DFT results

C14 TaCo₂ (P6₃/mmc, No. 194) was studied in PET-OMat-S (machine-learned potential), where its volume equals 12.6 Å³/atom. Measurements on TaCo2 (Fd-3m) find a volume of 12.59 Å³/atom (diffraction).